Compound; Symmetry; System; Method; Remark; Result; lab value
Ga7P4As3; R3m; -; DFT (PBE); -; formation energy from the elements -0.38 eV per atom; -
BaY2Ta2O9; I4/mmm; at 4 GPa; mBJ; -; electron band mass 0.54 mₑ; -
In3Cu5O4; C2; (001) biaxial strain, ε = -1%; r2SCAN meta-GGA; -; "maximum distance from O to its first-shell neighbors 1.869 Å; out-of-plane strain ε_⊥ for the (001) orientation 2.109 %"; -
D022 VAl3; I4/mmm; -; DFT (PBE); doubtful; DOS within ~0.2 eV of E_F 0.207 states/eV per atom; -
CuAlSi2N4; I-4; -; PET-OMAD-S+D3(BJ) (machine-learned potential); -; "Hill shear modulus 113.4 GPa; VRH-averaged elastic modulus E 293.0 GPa; C11 330.2 GPa; C12 193.5 GPa; C13 182.6 GPa; C33 334.8 GPa"; -
Sn4CSi3; Pmm2; -; DFT-LDA; -; DOS within ~0.2 eV of E_F 0.169 states/eV per atom; -
CaLu2CrO6; R-3; -; DFT (PBE); -; calculated band-gap energy 0.00 eV; -
Cd2MnSeTe2; Imm2; (001) biaxial strain, ε = -1%; DFT (PBEsol); -; "unit-cell parameter a 4.411 Å; lattice constant b 4.422 Å; c lattice constant 18.78 Å; crystal density 5.565 g/cm^3; average nearest-neighbour interatomic distance 2.666 Å; d_min(Mn–first shell) 2.528 Å"; -
CdHgSe2; R3m; -; PBE+D3(BJ); doubtful: it includes the strain energy of another functional's geometry; formation energy from the elements -0.35 eV per atom; -
ordered GaP0.5Sb0.5; R3m; -; revTPSS; -; DOS within ~0.2 eV of E_F 0.031 states/eV per atom; -
In4AlAs5; I-4m2; -2.4% uniaxial strain along [100]; MACE-MPA-0 (machine-learned potential); -; average volume per atom 28.0 Å³/atom; -
Sn2W2S7Se; Pm; -; DFT (PBE); -; calculated band-gap energy 0.00 eV; -
ordered Sn0.5Si0.5O2; F-43m; in the TiSiO4 lattice; DFT (PBEsol); without LO-TO splitting; maximum zone-center phonon frequency (no LO-TO splitting) 1220 cm-1; -
MgNiPCl; I-4m2; -; DFT-LDA; -; DOS within ~0.2 eV of E_F 0.713 states/eV per atom; -
HfMoN2; P-6m2; -; DFT (PBEsol); -; formation energy from the elements -1.00 eV per atom; -
Ba2TiTaO6; P4/mmm; -; DFT-LDA; doubtful: it includes the strain energy of another functional's geometry; formation energy from the elements -3.42 eV per atom; -
TiSnS4; -; nanosheet, in-plane strain: +1.5%, biaxial; revPBE; -; calculated smallest valence-to-conduction band gap at the same k-point 0.740 eV; -
MgAg6Cl8; Fm-3m; -; HSE06@PBE; -; calculated smallest valence-to-conduction band gap at the same k-point 2.623 eV; -
MnPd2Ni; Pmm2; -; DFT (PBEsol); -; maximum distance from Mn to its first-shell neighbors 2.865 Å; -
Al4TeSe2S; P3m1; +0.75% [1-100]/[11-20] shear strain; HSE06 hybrid DFT; -; calculated band-gap energy 1.14 eV; -
Hf5CN4; I4/m; -; PET-OMat-S (machine-learned potential); -; "C44 125.2 GPa; Poisson's ratio (Hill) 0.251; longitudinal wave velocity of the polycrystalline aggregate 5.790 km/s; transverse sound velocity v_t of the polycrystalline aggregate 3.340 km/s; Debye temperature from elastic constants 484.2 K"; -
CdSn3S4; R-3m; -1.5% axial strain in the [0001] direction; AM05; doubtful: the gap is so narrow that the bands may be crossed or inverted; calculated smallest valence-to-conduction band gap at the same k-point 0.042 eV; -
rutile germanium dioxide; -; (001) biaxial strain, ε = -2%; revTPSS; -; average volume per atom 9.1 Å³/atom; unstrained GeO2 (P42/mnm): volume 9.22 Å³/atom (diffraction)
WS2; -; sheet; DFT (PBEsol); -; workfunction 5.57 eV; -